Computed values

formula, space group, system, method, electron affinity χ [eV], measured
monoclinic Cu2CdSiSeS3(111) surface, Cm, "S termination above Si, from the bulk band edges", DFT (r2SCAN), 4.10, -
BaSrMgSbP, Cmc21, "(100) surface, ending in BaSrMgSbP over BaSrMgSbP, from the bulk band edges", hybrid DFT (HSE06), 2.32, -
tetragonal Mg7NiO8(201) surface, P4/mmm, "Mg2O2 termination above MgNiO2, from the bulk band edges", hybrid DFT (HSE06), 0.49, -
zinc-blende CdS, F-43m, "(100) surface, ending in half a plane of Cd over S, from the bulk band edges", hybrid DFT (HSE06), 4.07, "CdS (wurtzite, P63mc): electron affinity = 4.73 eV"
orthorhombic PbCrO(BO3), Pnma, "(001) surface, Pb termination above B, 2 O and O, from the bulk band edges", hybrid DFT (HSE06), 1.14, -
triclinic VO(S2O7)(SO4), P-1, "(010) surface, O termination above 4 O, from the bulk band edges", hybrid DFT (HSE06), 8.66, -
wurtzite-stannite Cu2CdGeS4(010) surface, -, "2 S termination above 2 Cu, from the bulk band edges", hybrid DFT (HSE06), 4.13, -
triclinic ZnAl2Se3S(001) surface, P1, "a half-occupied layer of Al termination above Se, from the bulk band edges", DFT (r2SCAN), 4.66, -
rock-salt CaSe(110) surface, Fm-3m, "CaSe termination above CaSe, from the bulk band edges", r2SCAN+rVV10, 2.57, CaSe (Fm-3m): electron affinity = 2.32 eV (temperature dependence of conductivity and thermionic emission)
cubic Zn2Ge3O8(100) surface, P4_332, "a half-occupied layer of Zn termination above Ge3O8, 2 Zn, Ge3O8, 2 Zn, Ge3O8 and 2 Zn, from the bulk band edges", hybrid DFT (HSE06), 4.23, -
Be2C, Fm-3m, "(111) surface, ending in Be over C, from the bulk band edges", DFT (r2SCAN), 1.87, -
monoclinic CaGa4O7(100) surface, C2/c, "a half-occupied layer of CaO termination above 2 O, from the bulk band edges", hybrid DFT (HSE06), 2.69, -
hexagonal GaVO3(10-10) surface, P6_3/mmc, "GaO2 termination above V2O2, from the bulk band edges", r2SCAN+U, 3.54, -
orthorhombic CrN(011) surface, Immm, "a half-occupied layer of Cr termination above N, from the bulk band edges", hybrid DFT (HSE06), 2.64, -
orthorhombic K2S3(110) surface, Cmc2_1, "K termination above S and S, from the bulk band edges", hybrid DFT (HSE06), 2.11, -
orthorhombic BaZn2O3(010) surface, Immm, "BaZn2O3 termination above BaZn2O3, from the bulk band edges", hybrid DFT (HSE06), 1.98, -